First-principles data

scrutinyite-type tin dioxide
functional: HISS
theoretical largest eigenvalue gap in the neighborhood of the Fermi level: 4.371 eV
theoretical energy gap between occupied and unoccupied states: 4.371 eV
experimental value: SnO2 (Pbcn): band gap 3.74 eV (film, optical transmission)

tetragonal Bi₂OS₂ (P4/nmm)
functional: HSE06+D3(BJ)
theoretical largest eigenvalue gap in the neighborhood of the Fermi level: 1.153 eV
theoretical energy gap between occupied and unoccupied states: 1.153 eV
experimental value: optical gap 0.99 eV (from a Tauc plot that assumes a direct transition, at an unstated temperature, by diffuse reflectance, on a powder)

rhombohedral calcium nickel oxide (CaNi₄O₈) (R3̄m), P_O defect (site 2 of 2), P doping level: 12.5%
functional: HSE06 hybrid DFT
remark: doubtful: the cells may differ in a second way, such as a distortion that only some of them made, so their differences needn't come from the stated change
theoretical largest eigenvalue gap in the neighborhood of the Fermi level: 1.654 eV
theoretical energy gap between occupied and unoccupied states: 1.654 eV
largest local magnetic moment (spin contribution): 0.819 μ_B

monoclinic barium vanadium oxide (Ba₂V₃O₉) (P2₁)
functional: HISS
remark: doubtful
theoretical largest eigenvalue gap in the neighborhood of the Fermi level: 4.136 eV

LaYCu2O2Te2 (P4mm), As substituting for Te (site 1 of 2), 1 in 8
functional: HSE06 hybrid DFT
theoretical largest eigenvalue gap in the neighborhood of the Fermi level: 1.776 eV
theoretical energy gap between occupied and unoccupied states: 0.000 eV

monoclinic indium disilicate (C2/m), Au_In defect, substitution level 1/6
functional: RS-DDH
theoretical largest eigenvalue gap in the neighborhood of the Fermi level: 4.030 eV
theoretical energy gap between occupied and unoccupied states: 4.030 eV

tetragonal HgFeC₄N₄S₄ (I4̄), B_C defect, B doping level: 25%
functional: HSE06 hybrid DFT
theoretical largest eigenvalue gap in the neighborhood of the Fermi level: 2.348 eV
theoretical energy gap between occupied and unoccupied states: 2.348 eV
net μ_spin per cell: 5 μ_B
largest local magnetic moment (spin contribution): 4.022 μ_B

triclinic Pb₂Cd₂S₃Te (P1), neutral Fᵢ defect, 32 atoms/cell
functional: r²SCAN+rVV10
theoretical largest eigenvalue gap in the neighborhood of the Fermi level: 0.961 eV
theoretical energy gap between occupied and unoccupied states: 0.000 eV

tetragonal ordered CdSe₀.₆Te₀.₄ (I4̄m2), neutral Va_Cd defect (site 1 of 3), 30 atoms/cell
functional: SCAN0
theoretical largest eigenvalue gap in the neighborhood of the Fermi level: 2.273 eV
theoretical energy gap between occupied and unoccupied states: 2.273 eV
experimental value: CdSe0.6Te0.4 (hexagonal, P63mc): band gap 1.55 eV (film, optical absorption)

rhombohedral Y₃NO₃ (R3̄m), P_N defect, substitution level 1/4
functional: DD-r²SCANH
theoretical largest eigenvalue gap in the neighborhood of the Fermi level: 3.281 eV
theoretical energy gap between occupied and unoccupied states: 3.281 eV

Sc2PbHfO6 (R3)
functional: TM
theoretical largest eigenvalue gap in the neighborhood of the Fermi level: 3.153 eV
theoretical energy gap between occupied and unoccupied states: 3.153 eV

cubic lithium copper titanium telluride (LiCu₃TiTe₄) (P4̄3m), neutral Va_Te defect, 36 atoms/cell
functional: HSE06 hybrid DFT
theoretical largest eigenvalue gap in the neighborhood of the Fermi level: 1.527 eV
theoretical energy gap between occupied and unoccupied states: 1.527 eV
experimental value: undoped LiCu3TiTe4 (P-43m): band gap 1.34 eV (powder, diffuse reflectance)

tetragonal potassium nickel fluoride (K₃Ni₂F₇) (I4/mmm), neutral Va_F defect (site 1 of 3), 24 atoms/cell
functional: DD-r²SCANH
remark: not the ground state
theoretical largest eigenvalue gap in the neighborhood of the Fermi level: 4.471 eV
theoretical energy gap between occupied and unoccupied states: 3.607 eV
net μ_spin per cell: 7 μ_B
largest local magnetic moment (spin contribution): 1.859 μ_B

trigonal barium strontium tantalum oxide (Ba₃SrTa₂O₉) (P3̄m1), Se_Ta defect, substitution level 1/4
functional: GW (G0W0@r²SCAN)
theoretical largest eigenvalue gap in the neighborhood of the Fermi level: 2.418 eV
theoretical energy gap between occupied and unoccupied states: 1.460 eV

zinc-blende CdS (F-43m)
functional: DSH
theoretical largest eigenvalue gap in the neighborhood of the Fermi level: 2.694 eV
theoretical energy gap between occupied and unoccupied states: 2.694 eV
experimental value: band gap 2.42 eV (sphalerite, 298 K)

RaHN (I4mm), O substituting for N, 1 in 8
functional: rSCAN
theoretical largest eigenvalue gap in the neighborhood of the Fermi level: 0.866 eV
theoretical energy gap between occupied and unoccupied states: 0.000 eV